Calculated properties

- Ba2NiNbO6 in Fm-3m: r²SCAN+U shear modulus 69 GPa, tensile modulus 178 GPa
- Cs2H2SSe in No. 6: r²SCAN+rVV10 mass per unit volume 3.37 g/cm^3, energy above the convex hull of competing phases 41 meV per atom, E_coh 2.89 eV/atom
- ordered AlAs0.0625P0.9375 in No. 10: HSE06 theoretical smallest valence-to-conduction band separation at the same k-point 1.95 eV
- Ca7Fe8LiO48Te8 in No. 1: r²SCAN+U theoretical derivative of the energy gap with respect to ln V 0.63 eV, dE_g/dP -7.3 meV per GPa, magnetic moment enhancement for a volume increase of 1% 0.15 %
- In2Ti2O7 in C2/m: r²SCAN heat of formation -2.62 eV/atom
- BeGaMg(210) surface in No. 62, slab: large: RPBE adsorption energy of atomic chlorine at the GGA-RPBE level -1.99 eV, RPBE Ead(OH) -1.99 eV, RPBE ΔΔE_ads (Cl − OH) 0.00 eV
- K2Li3MnO4 in No. 142, neutral O vacancy (V_O), at the O-rich extreme: r²SCANh defect formation enthalpy ΔHf 4.91 eV
- FO2V in No. 152: r²SCAN+U V/N 11.6 Å³ per atom
- C2HfZr2(131) surface in No. 15: r²SCAN surface formation energy 1.90 J m⁻²
- Ga31ISb16Sn8TcTe7(100) surface in No. 8: r²SCAN+rVV10 surface formation energy 0.59 J m⁻²
- monoclinic Nb12O29, neutral O vacancy (V_O): r²SCAN vacancy-induced Δμ_tot 1.94 μ_B
- B3NiV(010) surface in No. 63: r²SCAN surface formation energy 1.85 J m⁻²
- O4PtSr2 in No. 142: r²SCAN bulk elastic modulus 136 GPa
- AgCu2TaSe4 in P-42m: r²SCAN heat of formation -0.57 eV/atom
- PbLa7GaAl7O24 in P1, (010) surface: r²SCAN (remark: may be polar) surface formation energy 1.63 J m⁻²
- NTaTe(001) surface in No. 129: r²SCAN work function φ 5.28 eV
- Ca5TeS4 in R-3m: r²SCAN V/N 24.8 Å³ per atom
- Ag2BaSe4Si in No. 40: r²SCAN+rVV10 shear modulus 18 GPa, tensile modulus 48 GPa
- CGeLa3 in No. 221: r²SCAN+rVV10 V/N 26.9 Å³ per atom
- Cr4F2O5 in No. 20: r²SCAN+U+rVV10 largest atomic magnetic moment 2.40 μ_B, volume magnetization μ0M 0.00 T, energy of the lowest non-ferromagnetic order relative to the ferromagnetic state -38 meV per magnetic atom
- CuIn4Nb5O20 in No. 2: r²SCAN heat of formation -2.36 eV/atom
- Ge2O7Rb2Si in No. 9: HSE06 theoretical band gap 4.79 eV
- MoNTa in No. 129: r²SCAN V/N 12.3 Å³ per atom [observed: volume 12.34 Å³/atom (diffraction)]
- Ga11Hf4Zn in No. 99: r²SCAN mass per unit volume 9.65 g/cm^3, energy above the convex hull of competing phases 13 meV per atom, E_coh 4.04 eV/atom, DOS at EF 0.22 per eV per atom